According to WC, hexagonal MgNi2Te3 in P6_322 has a mean atomic volume of 20.6 Å³ per atom.
At the HSE level, tetragonal CaCu9Cd2 in P4/mbm shows a calculated Eg of 0.00 eV.
At the optB88-vdW level, the (100) facet of tetragonal Cs2PdHgCl6 in I4/mmm (11.1 Å film) shows a CBM depth below vacuum of 4.85 eV.
At the MACE-MPA-0 (machine-learned potential) level, Ga substituting for Ge (site 4 of 6) in Ge3Si in P21/m (1 in 24) shows a ΔE_sub of 0.17 eV.
At the TM level, the (001) surface of Au5Ag2 in C2/c (11.2 Å film) (remark: doubtful: it includes the strain energy of another functional's geometry) shows a surface energy of 1.43 J/m2.
At the HSE level, the (100) facet of monoclinic LaBS3 in P2_1/m (5.0 Å film) shows a CBM depth below vacuum of 3.53 eV.
According to r²SCAN, a (001) thin film of YAuSi (about 12 Å thick (on the ordered crystal's own axes), with Gd for the outermost Y) has a net spin moment of 0.85 μB/atom.
At the r²SCAN+rVV10+SOC level, a neutral Al vacancy (site 8 of 9) in Pt4NiCuAl9 in Cm (45-atom cell) shows a density of electronic states g(E) within roughly 0.4 eV on either side of the Fermi level of 0.427 states/eV per atom.
According to HSE06+D3(BJ), sulfur incorporated on the selenium sublattice (SSe) (3-fold site) in triclinic Sb2SeTe2 in P-1 (1 in 6) has a calculated widest band gap in the vicinity of the Fermi level of 0.247 eV and a calculated gap between the highest occupied and lowest unoccupied levels of 0.247 eV. When undoped Sb2SeTe2 (alloy, R-3m) is measured, the band gap is 0.42 eV (98 K, FTIR).
At the HSE level, the (001) facet of monoclinic NaO4I in C2/c (5.9 Å film) shows a CBM depth below vacuum of 5.21 eV.
At the HSE12s level, La substituting for Y in Y2CoS2Te2O14 in P-1 (1 in 4) shows a calculated widest band gap in the vicinity of the Fermi level of 5.422 eV, a calculated gap between the highest occupied and lowest unoccupied levels of 5.422 eV, a total spin moment ms of the cell of 6 μB and a maximum local spin moment of 2.745 μB.
According to GGA-PBEsol, a neutral boron interstitial (B_i) in tetragonal Sc2Pd2Ag in P4/mbm (30-atom cell, from the pure elements) has a formation energy E_f of 0.94 eV.